First-principles data

With hybrid DFT (HSE06), we obtain for Co3RuSc2 (space group R-3m, #166) a net magnetic moment of 0.9 μB per atom.
Calculations on InNi2Zr (space group P6_3/mmc, #194) with DFT-PBEsol (remark: without LO-TO splitting) yield a highest zone-center phonon frequency of 233 cm⁻¹.
Calculations on cubic BaF2 (space group Fm-3m) (+1.6% biaxial strain in the (110) plane) with DD-PBE0 yield a calculated smallest direct gap of 11.43 eV. Experiment gives unstrained BaF2 (Fm-3m) a smallest direct gap of 11.0 eV (far-UV reflectance).
With SevenNet-0 (machine-learned potential), we obtain for ordered La3As1.5P0.5 (space group Cm, #8) (+0.5% uniaxial strain along [100]) (remark: without LO-TO splitting) a highest zone-center phonon frequency of 223 cm⁻¹.
Calculations on Li5LaF8 (space group I-4m2, #119) with hybrid DFT (HSE06) yield a formation energy of -3.3 eV per atom.
Calculations on Ti2VSiC4 (space group P3m1, #156) with PET-OMat-S (machine-learned potential) yield a lowest optical phonon at the zone centre (negative if imaginary) of 97.88 cm⁻¹.
Calculations on AlCuCa (space group P4/nmm, #129) (on the lattice of CaPtAl) with DFT-PBEsol yield a resistivity times mean free path, ρλ (along c) of 31.46 10⁻¹⁶ Ω m².
With DFT-PBEsol, we obtain for TiCs2Se3 (space group Cmcm, #63) (-2% biaxial strain in the (010) plane) a lowest optical phonon at the zone centre (negative if imaginary) of 24.86 cm⁻¹.